DFT results

We ran r2SCAN+U on Mn2Sb2O7 (space group P3121) and found that its mean atomic volume is 11.9 Å³/atom. Measurements on it find a volume of 11.80 Å³/atom (diffraction).